{"compound": "Sc2AlGaO6", "space_group": "R3", "method": "DFT-r2SCAN", "computed lowest direct bandgap [eV]": 5.128}
{"compound": "stannite copper cadmium tin selenide", "space_group": "I-42m", "system": "at a pressure of 1 GPa", "method": "DFT-HSE06", "computed lowest direct bandgap [eV]": 0.333, "measured": "Cu2CdSnSe4 (stannite, I-42m) at ambient pressure: band gap 0.94 eV (300 K, direct, average or recommended value)"}
{"compound": "potassium lanthanum titanium oxide (KLaTi2O6)", "space_group": "Amm2", "system": "under biaxial strain of +1% in the (001) plane", "method": "DFT-HSE06", "computed lowest direct bandgap [eV]": 3.573}
{"compound": "Zr2GeSiO8", "space_group": "Cmm2", "method": "HSE03", "computed lowest direct bandgap [eV]": 4.040}
{"compound": "wurtzite InN", "space_group": "P63mc", "method": "rSCAN", "remark": "doubtful: the gap is so narrow that the bands may be crossed or inverted", "computed lowest direct bandgap [eV]": 0.090, "measured": "band gap 0.7 eV (approximate)"}
{"compound": "CaMgS2", "space_group": "R-3m", "method": "HSE06@PBE", "computed lowest direct bandgap [eV]": 4.881}
{"compound": "LaAlO3", "space_group": "R-3", "method": "HSE03", "computed lowest direct bandgap [eV]": 5.629, "measured": "LaAlO3 (rhombohedral perovskite, R-3c): band gap 5.5 eV (single crystal, 300 K, VUV optical absorption)"}
{"compound": "magnesium zinc oxide (MgZnO2)", "space_group": "P-4m2", "system": "at a pressure of 8 GPa", "method": "GW (G0W0@PBE)", "computed lowest direct bandgap [eV]": 3.958, "measured": "MgZnO2 (alloy, P63mc): band gap 4.5 eV (film)"}
{"compound": "Ag2FBr", "space_group": "P4/nmm", "method": "DFT-PBE", "computed lowest direct bandgap [eV]": 1.685}
{"compound": "lead bismuth selenide (Pb7Bi4Se13)", "space_group": "C2/m", "system": "uniaxial strain ε = +1% along [100]", "method": "r2SCAN+rVV10", "computed lowest direct bandgap [eV]": 0.719, "measured": "unstrained Pb7Bi4Se13 (monoclinic, C2/m): band gap 0.29 eV"}
{"compound": "lanthanum yttrium aluminum oxide (LaYAl2O6)", "space_group": "I-42m", "system": "under biaxial strain of +3% in the (001) plane", "method": "HSE06@PBE", "computed lowest direct bandgap [eV]": 5.673}
{"compound": "orthorhombic SnWO4", "system": "(010)-plane biaxial strain: +2.4%, cell clamped out of plane", "method": "HSE06@PBE", "computed lowest direct bandgap [eV]": 2.697, "measured": "unstrained SnWO4 (β, cubic, P213): band gap 2.6 eV"}